Simulation summary

| compound | symmetry | system | method | result | measured |
|---|---|---|---|---|---|
| O7 Pb2 Si2 Tl2 | P-3m1 | - | r2SCAN+rVV10 | ΔEf -2.02 eV atom⁻¹ | - |
| K2NaScCl6 | Fm-3m | - | HSE06 | theoretical min. direct gap 5.53 eV | - |
| chalcopyrite CuGaTe2 | I-42d | - | DD-r2SCANH with spin-orbit coupling | theoretical band gap 0.99 eV | band gap 1.23 eV (chalcopyrite) |
| B2 Be1 P4 Si1 | I-4 | - | PBE | total magnetic moment per atom 0.00 μB per atom | - |
| Li3SbS4 | P-43m | - | r2SCAN | total magnetic moment per atom 0.00 μB per atom | - |
| Ac1 I1 S1 | R-3m | start: r²SCAN | GW (G0W0@r2SCAN) | theoretical band gap 4.85 eV | - |
| FeAlF5 | Immm | - | r2SCAN+U | volume 11.8 Å³ per atom | volume 11.71 Å³/atom (diffraction) |
| Cd1 Cl1 Cs1 F2 | P4/mmm | - | r2SCAN | ΔEf -2.33 eV atom⁻¹ | - |
| W2Re3Co3B4 | Pm | - | r2SCAN | bulk modulus B0 358 GPa | - |
| Cd3 Mg1 Na1 P3 | R3m | - | r2SCAN | total magnetic moment per atom 0.00 μB per atom | - |
| SnV2TcO8 | C2/m | - | r2SCAN+U | volume 10.7 Å³ per atom | - |
| Cl3 La1 Te2 Th1 | P4/nmm | - | r2SCAN+rVV10 | total magnetic moment per atom 0.00 μB per atom | - |